First-principles data

Formula, Symmetry, System, Functional, net magnetization [μ_B/atom], experiment
magnesium chromite, Cmc21, -, DFT (PBE), 0.00, -
TiCo2Al, P4/mmm, -, DFT (r2SCAN), 0.25, TiCo2Al (Fm-3m): saturation moment per atom = 0.185 μB
TaReS4, P-6m2, -, PW91, 0.05, -
barium ferroniobate, P4/mmm, "P4/mmm ordered phase, 67% dissimilar pairs", WC, 0.44, -